DFT results

We ran DFT-LDA on TiPt₃SSe₇ in #6 (at 1 GPa) and found that its DOS near EF (about ±0.4 eV) is 0.256 states/eV per atom. We ran MACE-MPA-0+D3(BJ) (machine-learned potential) on SrHgPBr in #25 and found that its B0 is 31 GPa. When Sn₃GeO₄ in #12 is calculated with mBJ, the conduction-band effective mass is 0.32 m0. When HfGeO₄ in #65 is calculated with DFT (PBEsol), the formation energy per atom is -2.56 eV per atom. We ran DFT (PBE) on HfNiSi in F-43m (+3% biaxial strain in the (001) plane, other dimensions held) (remark: doubtful) and found that its conduction-band effective mass is 0.77 m0. We ran DFT (PBE) on TiNbCuRuAl4 in P-4m2 (+3% uniaxial strain along [100]) and found that its c is 15.97 angstrom, its mass per unit volume is 5.586 g/cm³, its average nearest-neighbor distance is 2.727 angstrom, its shortest center-to-vertex distance in the Nb coordination polyhedron is 2.725 angstrom, its distance from Nb to its farthest first-shell neighbor is 2.895 angstrom and its average lateral strain is -1.050 %. We ran r2SCAN meta-GGA on zircon-type LuVO₄ (under uniaxial strain of +1.5% in the [001] direction) and found that its average volume per atom is 12.8 Å³/atom. As measured, unstrained LuVO4 (I41/amd) has a volume of 12.80 Å³/atom (298 K, diffraction). When calcite-type ZnCO₃ (at 20 GPa) is calculated with DFT (PBEsol), the static k value is 9.0. Measurements on ZnCO3 (R-3c) at ambient pressure find a static permittivity of 9.58 (powder, coaxial line at 900 MHz). We ran SevenNet-0 (machine-learned potential) on PbSnS2 in P21/c and found that its average volume per atom is 26.8 Å³/atom. When Al₄GaN₅ in #160 is calculated with DFT-LDA, the formation energy per atom is -1.71 eV per atom. We ran DFT (PBE) on C14 W₂Ni₃Si (under uniaxial strain of -0.5% in the [0001] direction) and found that its average lateral strain is 0.134 %. When W2MoSi6 in C222 is calculated with DFT (PBEsol), the distance from Mo to its farthest first-shell neighbor is 2.671 angstrom.